compound & symmetry & case & functional & result & measured \\
\hline
D019 lanthanum trialuminide & - & - & r2SCAN0 & a-axis length 6.636 angstrom; cell length c 4.669 angstrom & a = 6.662, c = 4.609 Å (powder, X-ray diffraction) \\
Dy2S3 & Pnma & - & r2SCANh & cell volume per atom 21 A^3/atom & volume 21.38 Å³/atom (diffraction) \\
cubic aluminum monophosphide & - & - & revTPSS & elastic modulus C33 129 GPa; elastic modulus C44 61.8 GPa; elastic modulus C66 61.8 GPa & - \\
tetragonal CeCoIn5 & P4/mmm & - & PBE+D3 & a-axis length 4.579 angstrom; cell length c 7.463 angstrom & a = 4.613, c = 7.551 Å (time-of-flight neutron powder diffraction) \\
hexagonal phosphoric anhydride & - & - & r2SCAN meta-GGA & cell volume per atom 17 A^3/atom & volume 14.59 Å³/atom (diffraction) \\
cubic Fe2CoGa & F-43m & - & DFT (PBEsol) & magnetization M 1.2 μB/atom & Fe2CoGa (L2_1, Fm-3m): saturation moment per atom 1.27 μB \\
SmScO3 & Pnma & - & vdW-DF3-opt2 & modulus of elasticity in shear (isotropic) 86.7 GPa; isotropic Young's modulus 223 GPa; Poisson's ratio of a randomly oriented polycrystal 0.285; elastic modulus C11 304 GPa; elastic modulus C12 118 GPa; elastic modulus C13 130 GPa & - \\
Heusler Rh2MnSn & - & - & MACE-MPA-0 (a learned potential that was trained on PBE), at its own relaxed structure and not DFT's & ΔHf -0.5 eV atom⁻¹ & - \\
orthorhombic Tl2Cu2SnS4 & Ibam & - & AM05 & cell volume per atom 22 A^3/atom & volume 22.58 Å³/atom (175 K, diffraction) \\
K2Ca(CO3)2 & R-3m & - & PBEsol, at 300 K with vibrations, on the crystal relaxed again in that & cell volume per atom 14 A^3/atom & volume 13.76 Å³/atom (diffraction) \\
cubic MnIrSn & F-43m & - & r2SCANh & a-axis length 6.147 angstrom & a = 6.182 Å (diffraction) \\
Nb3Ir & Pm-3n & - & r2SCAN+D4 & magnetization M 0.0 μB/atom & - \\
rhombohedral CsYTe3O8 & R-3 & r²SCAN-relaxed geometry & an optimally tuned hybrid with spin-orbit coupling & computed Eg 5.4 eV & - \\
β-RuP4 & P-1 & on the r2SCAN structure & HLE17 & computed smallest valence-to-conduction band separation at the same k-point 1.51 eV & band gap 0.64 eV (h, triclinic, powder, 400 to 550 K, thermal gap, twice the resistivity activation energy, resistivity vs temperature) \\
NaBa4Sb3O12 & Im-3m & - & HSEsol & a-axis length 8.208 angstrom & a = 8.221 Å (cubic) \\
chromium aluminium carbide MAX phase & - & - & r2SCAN+D3 & bulk modulus B 173 GPa & bulk modulus 138 GPa (sound velocities) \\
β-Ga2Se3 & Cc & - & OFR2 & cell volume per atom 25 A^3/atom & volume 24.56 Å³/atom (diffraction) \\
cubic Be3Mn4Si3O12S & P-43n & - & DFT (PBE) & elastic modulus C33 157 GPa; elastic modulus C44 51.9 GPa; elastic modulus C66 51.9 GPa & - \\
YPtSb & F-43m & - & rVV10 & cell volume per atom 25 A^3/atom & volume 23.05 Å³/atom (diffraction) \\
rhombohedral YbFe2O4 & R-3m & - & DFT-LDA & magnetization M 0.0 μB/atom & - \\
hexagonal TiMn2 & P6_3/mmc & - & PET-OMat (a learned potential that was trained on PBE), at its own relaxed structure and not DFT's & ΔHf -0.3 eV atom⁻¹ & formation enthalpy -87 kJ/mol, or -0.3 eV per atom (give or take 0.023, at 298 K, by drop calorimetry) \\
orthorhombic perovskite scandium orthoaluminate & - & - & r2SCAN0 & ΔHf -3.7 eV atom⁻¹ & - \\
wurtz-stannite Li2CdGeS4 & - & - & DFT (PBEsol) & ΔHf -0.9 eV atom⁻¹ & - \\
scheelite SrWO4 & I41/a & - & PBE+D3 & highest Γ phonon frequency (with NAC) 906 cm^-1 & - \\